Computed values

At the SevenNet-0 (machine-learned potential) level, Mn$_{3}$Ni$_{2}$PdPt$_{2}$ [Pmmm] shows an energy of formation of -0.17 eV per atom.

According to DFT (LDA), Ni$_{3}$Rh$_{5}$ [P4/mmm] (remark: doubtful: it includes the strain energy of another functional's geometry) has an energy of formation of 0.06 eV per atom.

According to PET-MAD-S 1.6 (machine-learned potential), SrMg5Te6 [C2/m] has an energy of formation of -1.16 eV per atom.

According to DFT (r2SCAN), Al$_{2}$Pt [I4/mmm] has an energy of formation of -0.76 eV per atom. Measurements on Al2Pt (Fm-3m) find a formation enthalpy of -252 kJ/mol (quoted from the de Boer and Pretorius compilations).